We ran revPBE on CoCuIn2 (P-6m2) (at 9 GPa) and found that its net moment is 0.18 μB per atom.
In experiments on unstrained Si (4-layer polytype, P63/mmc), the band gap is 1.2 eV (optical transmission). We ran SCC-DFTB (tight binding) on hexagonal diamond Si (-1.5% biaxial strain in the (0001) plane) and found that its calculated band gap is 1.35 eV.
When Hf4TiSnSi2O16 (P-4m2) is calculated with LDA, the mean electron mass is 0.72 electron masses.
When ZrSiO4 (Cmmm) is calculated with HSE06@PBE, the calculated smallest direct gap is 3.400 eV.
When a sheet of WPI (+1.5% biaxial strain in its plane) is calculated with r²SCAN (remark: doubtful), the work function is 3.22 eV.
We ran PET-OMat-S (machine-learned potential) on ordered Ge0.5Si2.5N4 (Pm) (+1% biaxial strain in the (010) plane) and found that its energy relative to the unstrained cell is 3.458 meV/atom and its mean in-plane stress, positive in tension is 4.947 GPa.
In the lab, SrZnPF (P4/nmm) shows a volume of 18.31 Å³/atom (diffraction). We ran PBE+D4 on SrZnPF (P4/nmm) and found that its volume is 18.2 Å³ per atom.
We ran GGA-PBE on CdBiS2Br (C2/m) and found that its calculated band gap is 1.71 eV.